Calculated properties

NbWTaP₃ (Cm) was studied in DFT (r2SCAN), where its volume equals 15.4 Å³/atom.
InBP₂ (P-4m2) was studied in SevenNet-0 (machine-learned potential), where its volume equals 17.6 Å³/atom.
Within vdW-DF-C09, ScAg₂Mg (Fm-3m) is found to have a density of states within about 0.2 eV of the Fermi level of 0.680 states/eV per atom, a mean Fermi velocity of 5.143 10⁵ m/s, a shear modulus (Hill average) of 35.26 GPa, a Young's modulus (Hill average) of 93.22 GPa, an elastic constant C11 of 112.8 GPa and an elastic constant C12 of 74.32 GPa.
Experimentally, NaGaH4 (Cmcm) has a volume of 13.32 Å³/atom (diffraction). NaGaH₄ (sodium gallium hydride) (P4₂/nmc) was studied in DFT-PBEsol, where its volume equals 12.2 Å³/atom.
In experiments on TiS3 (P21/m), the density is 3.25 g/cm³ (x-ray) and a = 4.968, b = 3.401, c = 8.81 Å (295 K, powder X-ray diffraction, on the paper's own axes). TiS₃ (titanium trisulfide) (P2₁/m) was studied in r²SCAN+D3(BJ), where its density equals 3.253 g/cm³, its mean distance to the nearest neighbour equals 2.239 Å, its lattice constant a equals 4.973 Å, its lattice constant b equals 3.400 Å, its lattice constant c equals 8.767 Å and its β of the conventional cell equals 97.33 °.
Within PBE+D3, 1T-SnSe2 (P-3m1) (+1.5% uniaxial strain along [11-20], other dimensions held) is found to have a lowest optical phonon at the zone centre (negative if imaginary) of 118.3 cm⁻¹.
Sn₄CuAg₁₁ (Pm) ((001) plane strained biaxially by -1%) was studied in SevenNet-0 (machine-learned potential), where its volume equals 19.0 Å³/atom.
Within PBEsol0, Sn₂CdZn₃O₈ (Pm) (-3.6% uniaxial strain parallel to [001]) is found to have a calculated band gap of 3.00 eV.